Calculated properties

At the HSE06 hybrid DFT level, MgTiGe2O7 (space group No. 5) shows a volume of 11.6 Å³/atom.

At the rVV10 level, InB2N3 (space group P-6m2) shows a volume of 11.8 Å³/atom.

At the r2SCAN meta-GGA level, Pt2Si (space group No. 225) shows a volume of 15.4 Å³/atom. Measurements on Pt2Si (I4/mmm) find a volume of 15.49 Å³/atom (diffraction).

According to r²SCAN-L, antiperovskite Ca3SnO (+0.75% [111] uniaxial strain) has a volume of 22.4 Å³/atom. In experiments on unstrained Ca3SnO (Pm-3m), the volume is 22.59 Å³/atom (diffraction).

According to AM05, In2Ga2As3Sb (space group Fmm2) has a volume of 27.5 Å³/atom.

According to r2SCAN meta-GGA, PdCu4Sn (space group No. 216) has a volume of 13.7 Å³/atom.

At the SG4 level, Hf2Ni2Au (space group No. 127) shows a volume of 15.5 Å³/atom.

According to r2SCAN meta-GGA, LaBiO4 (space group No. 15) (-0.5% [010] uniaxial strain) has a volume of 14.8 Å³/atom.

According to rev-vdW-DF2, SnMo2S8 (space group C2/m) has a volume of 21.3 Å³/atom.

At the DFT (PBEsol) level, Ti3Ag3Au (space group No. 65) (biaxially strained by -0.8% in the (010) plane) shows a volume of 16.3 Å³/atom.

According to DFT (PBEsol), La4RhAg2In (space group No. 166) (biaxially strained by +2% in the (0001) plane) has a volume of 26.5 Å³/atom.

At the r2SCAN meta-GGA level, Nb2Ru5Co (space group No. 47) shows a volume of 14.1 Å³/atom.

According to PET-OMAD-S+D3(BJ) (machine-learned potential), C8H6N2O2Se4 (space group No. 2) (biaxially strained by -0.8% in the (100) plane) has a volume of 11.8 Å³/atom.

According to rVV10, C4Cl3CoO4Ge (space group R3) (at 1.5 GPa) has a volume of 17.3 Å³/atom.

At the PET-OMat-S (machine-learned potential) level, ZrAlFe3Co (space group R3m) (remark: not the ground state) shows a volume of 13.2 Å³/atom.

According to PET-OMat-S+D3(BJ) (machine-learned potential), C3H6N8O (space group No. 14) has a volume of 9.8 Å³/atom. Experimentally, it has a volume of 9.62 Å³/atom (116 K, diffraction).

At the PET-OMat-S (machine-learned potential) level, Zn4SeSTe2 (space group No. 39) shows a volume of 25.5 Å³/atom.

At the DFT (PBEsol) level, Ca6STeSe4 (space group No. 12) shows a volume of 25.8 Å³/atom.

At the HSE06 hybrid DFT level, LiTiIrSn (space group No. 216) shows a volume of 15.2 Å³/atom.

According to SCAN+rVV10, SrNbF6 (space group No. 225) has a volume of 20.9 Å³/atom.

At the EAM (force field) level, CoPt2Pd2 (space group No. 139) (under 10 GPa) shows a volume of 13.4 Å³/atom.

According to HSE06 hybrid DFT, CuAgSc2S3Te (space group Cm) has a volume of 24.7 Å³/atom.

At the rVV10 level, C18H8N4O2 (space group No. 12) shows a volume of 9.6 Å³/atom. When C18H8N4O2 (C2/m) is measured, the volume is 10.04 Å³/atom (296 K, diffraction).

At the r2SCAN meta-GGA level, alpha-CsPbBr3 (-1.5% [001] uniaxial strain) shows a volume of 41.3 Å³/atom. As measured, unstrained CsPbBr3 (Pm-3m) has a volume of 40.45 Å³/atom (diffraction).

At the r2SCAN meta-GGA level, Nb2PtCo3 (space group No. 166) shows a volume of 13.4 Å³/atom.

At the HSE06 hybrid DFT level, WC-type TaC (space group No. 187) shows a volume of 11.4 Å³/atom. In the lab, TaC (Fm-3m) shows a volume of 11.04 Å³/atom (diffraction).

At the DFT (PBEsol) level, NbSn (space group No. 139) (-0.8% [001] uniaxial strain) shows a volume of 21.9 Å³/atom.

According to vdW-DF2, NiWO4 (space group No. 13) (biaxially strained by +2% in the (010) plane) has a volume of 11.7 Å³/atom. Experimentally, unstrained NiWO4 (P2/c) has a volume of 10.65 Å³/atom (diffraction).

According to MACE-MPA-0 (machine-learned potential), Gd4BiSbC4 (space group No. 123) has a volume of 21.0 Å³/atom.

According to r2SCAN meta-GGA, CdO (space group No. 186) (under 4 GPa) has a volume of 16.0 Å³/atom. Measurements on CdO (Fm-3m) at ambient pressure find a volume of 12.94 Å³/atom (diffraction).

According to GFN1-xTB (tight binding), Pd7In (space group No. 139) has a volume of 15.9 Å³/atom.

At the r2SCAN meta-GGA level, Ta2Re4W (space group No. 12) shows a volume of 15.7 Å³/atom.